Computed values

Within DFT (PBEsol), Ru6Ge2Si (P-6) (+1% biaxial strain in the (0001) plane) is found to have an electronic DOS in a window of about ±0.2 eV centered on the Fermi energy of 0.817 states/eV per atom, an elastic strain energy of 3.468 meV per atom and a mean in-plane stress (negative in compression) of 3.927 GPa.

BaSrMg₄Bi₄ (P-3m1, No. 164) (uniaxial strain ∥ [1-100]: -1.2%) was studied in DFT (PBE), where its electron effective mass m* equals 0.04 m₀.

Within DFT (PBEsol), BaSrTi2O6 (Amm2) is found to have a mean atomic volume of 12 A^3/atom.

Within DFT (PBEsol), B2 ScAl (Pm-3m) (remark: without LO-TO splitting) is found to have a highest-frequency Γ mode without LO–TO splitting of 290 cm^-1.

Within DFT (PBEsol), SnPb2SeTe2 (P-3m1) is found to have a mean atomic volume of 31 A^3/atom.

α-germanium telluride (R3m, No. 160) was studied in DFT (PBEsol), where its a equals 4.156 Å, its unit-cell edge length c equals 10.43 Å, its volumetric mass density equals 6.397 g/cc, its average distance from each atom to its closest neighbor equals 2.831 Å and its shortest Ge nearest-neighbor distance equals 2.831 Å. As measured, GeTe (R3m) has a = 4.17, c = 10.66 Å (rhombohedral) and a density of 6.14 g/cm³.

Within DFT (LDA), an ultrathin sheet of InGaSe₂ (uniaxially strained by +3.2% along a shortest lattice vector) (remark: doubtful) is found to have an ionization potential (IP) of 5.9 eV.

RhCo (R-3m) was studied in DFT (PBEsol), where its magnetization M equals 0.9 μB/atom.

Within DFT (PBEsol), Li₈HfO₆ (R-3, No. 148) ((0001)-plane biaxial strain: +1.5%) is found to have an elastic strain energy of 2.483 meV per atom and a mean in-plane stress (negative in compression) of 2.980 GPa.

tin disulfide (Fd-3m, No. 227) was studied in DFT (PBE), where its computed smallest direct gap equals 1.260 eV. In experiments on SnS2 (CdI2 type, P-3m1), the smallest direct gap is 2.88 eV (single crystal, forbidden direct transitions, optical absorption).

Within PET-MAD-S 1.6 (machine-learned potential), beta-Hg (I4/mmm) (remark: doubtful: it relaxed to a cell whose proportions differ from the given one's by over 8%) is found to have an elastic modulus C44 of 4.23 GPa, an isotropic Poisson ratio (VRH) of 0.440, a polycrystalline longitudinal sound velocity of 1.392 km/s, a vt (polycrystal) of 0.457 km/s and an elastic-constant Debye temperature TD of 51.55 K. Measurements on Hg (I4/mmm) find a Debye temperature of 93 K (β (tetragonal)). Measurements on Hg (solid, R-3m) find a Poisson's ratio of 0.364 (83 K) and a longitudinal speed of sound of 1.7 km/s (solid, probably near melting point).

Nb2GeO6 (P-3m1) was studied in SevenNet-0 (machine-learned potential), where its mean atomic volume equals 11 A^3/atom.

Within vdW-DF-cx, HfMo₃Te₈ (Pm, No. 6) is found to have a computed bandgap energy of 0.0 eV.

K₃ClBr₂ (P-6m2, No. 187) (P-6m2 ordering, 38% unlike pairs) was studied in PET-OMAD-S (machine-learned potential), where its mean atomic volume equals 34 A^3/atom.

Within DFT (r2SCAN), 24R-silicon carbide is found to have a computed smallest direct gap of 3.250 eV. Experimentally, SiC (cubic, F-43m) has a smallest direct gap of 6.0 eV (300 K).

Fe₄Pt₅Ni₇ (P-4m2, No. 115) was studied in MACE-MPA-0 (machine-learned potential) (remark: without LO-TO splitting), where its highest-frequency Γ mode without LO–TO splitting equals 243 cm^-1.

SnZnSeTe (Pm) (-3% biaxial strain in the (001) plane, other dimensions held) was studied in DFT (r2SCAN), where its average distance from each atom to its closest neighbor equals 2.526 Å, its shortest Zn–neighbor distance in the first coordination shell equals 2.379 Å and its longest center-to-vertex distance in the Zn coordination polyhedron equals 2.564 Å.

Within TPSS, CoFe (C2/m, No. 12) is found to have a magnetization M of 2.2 μB/atom. As measured, CoFe (ordered CsCl type, Pm-3m) has a saturation moment per atom of 2.5 μB (298 K, atomically ordered, approximate value).

Within DFT (PBE), CoAg (P-6m2, No. 187) is found to have a magnetization M of 0.9 μB/atom.

Within MS2, TiWSi₂ (Pmm2, No. 25) is found to have a computed bandgap energy of 0.0 eV.

tetragonal zirconium oxysulfide (P4/nmm, No. 129) ([110] axis strained by +3%, remaining dimensions unchanged) was studied in DFT (PBEsol) (remark: doubtful), where its average high-frequency dielectric constant equals 10.50 and its isotropically averaged refractive index n(λ → ∞) equals 3.240.

Within DFT (LDA), iron monostannide (P6/mmm, No. 191) (in the FeGe lattice) is found to have a magnetization M of 0.6 μB/atom.

Within PET-OMAD-S (machine-learned potential), InBSb₂ (R3m, No. 160) is found to have a Voigt–Reuss–Hill shear modulus of 22.59 GPa, a Hill-averaged Young's modulus of 59.73 GPa, an elastic modulus C11 of 71.87 GPa, an elastic modulus C12 of 33.02 GPa, an elastic modulus C13 of 48.39 GPa and an elastic modulus C33 of 131.4 GPa.

Pb₃Zr₂O₇ (I4/mmm, No. 139) was studied in DFT (r2SCAN) (remark: doubtful: the result may have an error that comes from the set-up or the analysis), where its mean radius of the first coordination shell around the lead site equals 2.836 Å.

InGa3Se2S2 (P3m1) (+2.4% biaxial strain in the (10-10) plane) was studied in PBE+D3(BJ), where its mean atomic volume equals 25 A^3/atom.

ZrTiSi2 (Pmmm) (at 2 GPa) was studied in DFT (PBE), where its computed bandgap energy equals 0.0 eV.

Within rev-vdW-DF2, InB2Sb3 (Fmm2) (remark: doubtful) is found to have an electronic DOS in a window of about ±0.2 eV centered on the Fermi energy of 0.374 states/eV per atom.

La₂RuAlO₆ (Fm-3m, No. 225) was studied in DFT (PBEsol), where its volumetric mass density equals 7.340 g/cc, its average distance from each atom to its closest neighbor equals 2.042 Å, its a equals 7.687 Å and its mean bond length between the Ru site and its 6 nearest neighbours equals 1.986 Å.

Within DFT (PBEsol), Sr₃P₄ (Fdd2, No. 43) is found to have a formation enthalpy of -1.0 eV atom⁻¹.

LuScGa6N8 (C2/m) was studied in PET-OMat-S (machine-learned potential), where its lowest optical phonon frequency at Γ (imaginary shown as negative) equals -158.8 cm^-1.

Within DFT (PBE), wurtzite ZnSe (P63mc) is found to have a mean atomic volume of 24 A^3/atom. Measurements on ZnSe (P63mc) find a volume of 22.39 Å³/atom (diffraction).

Within SevenNet-0 (machine-learned potential), Ni₄MnFe₃ (I4/mmm, No. 139) is found to have a formation enthalpy of 0.0 eV atom⁻¹.